DFT results

monoclinic manganese(III) oxide (Mn2O3) in C2/c, transition: Néel; PBE force theorem; paramagnetic Curie temperature θ_p (force theorem): -795 K; vs experiment: Mn2O3 (phase not stated): Curie-Weiss temperature -176 K
monoclinic Lu3Ni2TaO9 in P2_1/c; r2SCAN+U; formation enthalpy: -3.1 eV/atom
cubic Li2CoCl4 in Fd-3m; r2SCAN+U; maximum on-site magnetic moment: 2.61 μ_B; volume magnetization μ_0M: 0.00 T; min(E_non-FM) − E_FM: -2 meV per magnetic atom; vs experiment: Li2CoCl4 (Cmmm): ordered moment 2.19 μB (for Co, in a crystal that orders only below 7 K, at 3.5 K, by neutron diffraction, on a powder), saturation moment per atom 0.34 μB (powder, in a saturating field, 2.5 K, SQUID magnetisation at 70 kOe)
CsNaPtC2 in P3m1; r²SCAN; net magnetization: 0.0 Bohr magnetons per atom
FeSbO4 in P-421m; a study of an altermagnet's splitting in HSE06 (with r2SCAN's k-mesh correction) (remark: from a coarse k-mesh); mean AM spin splitting at the HSE06 level: 0.140 eV
orthorhombic TlInO2Cl2 in Pmm2; r2SCAN+rVV10; formation enthalpy: -1.3 eV/atom
triclinic C4H10O3Se3 in P1; r2SCAN+D3; calculated bandgap: 3.0 eV
ZrSeS in P3m1; G0W0 with the Wannier-Mott model (from r2SCAN); lowest G₀W₀-BSE excitation energy at Q = 0: 2.21 eV
monoclinic MnSiO4 in C2/m; r2SCAN+U; mean atomic volume: 10 Å3/atom
tetragonal Mn2CoCuSb2 in P-4m2; r²SCAN; formation enthalpy: -0.2 eV/atom
trigonal bismuth triiodide (BiI3) in P-3m1; PBE; crystal density: 5.53 g/cc; signed distance to the hull of all other phases (positive above): 291 meV/atom; E_coh: 1.81 eV/atom; vs experiment: BiI3 (R-3): cohesive energy 1.62 eV per atom (heats of formation); BiI3 (hexagonal layered, R-3): density 5.8 g/cm³
rhombohedral Ti5Rh6Sn6 in R-3m; r²SCAN; crystal density: 8.09 g/cc; E_coh: 5.12 eV/atom; electronic density of states at the Fermi level N(E_F): 0.66 per eV per atom
orthorhombic Ti2TaN3 in Immm; PBE; mean atomic volume: 10 Å3/atom
ScBr3 in R-3; r2SCAN+D4; formation enthalpy: -2.0 eV/atom; vs experiment: formation enthalpy -743.1 kJ/mol (298 K)
monoclinic LaTaN2I2 in P2/m; r2SCAN+rVV10; calculated bandgap: 0.0 eV
cubic Ba2AuBi in Fm-3m; r2SCAN+rVV10; shear modulus of elasticity: 17 GPa; tensile modulus: 45 GPa
monoclinic LiFe3O5 in P2_1; PBE; crystal density: 3.56 g/cc; signed distance to the hull of all other phases (positive above): 18 meV/atom; E_coh: 4.99 eV/atom
triclinic CsTl4F5 in P-1; r²SCAN; formation enthalpy: -2.0 eV/atom
Ta2VCo2Si3 in Cmc21; PBE; crystal density: 9.51 g/cc; E_coh: 6.28 eV/atom; electronic density of states at the Fermi level N(E_F): 0.72 per eV per atom
monoclinic Li2Mn2O5 in C2/m; r2SCAN+U; crystal density: 4.15 g/cc
monoclinic sulfur dibromide (SBr2) in Cc; r²SCAN; clamped-ion dielectric permittivity ε(∞): 4.84
monoclinic Cs7Fe2Cl11 in C2/m; r2SCAN+U+rVV10; formation enthalpy: -2.0 eV/atom
RbPb2Br5 in I4/mcm; HSEsol; mean atomic volume: 32 Å3/atom; vs experiment: volume 32.05 Å³/atom (diffraction)
Eu2Ge2O7 in C2/m; r²SCAN; maximum on-site magnetic moment: 5.94 μ_B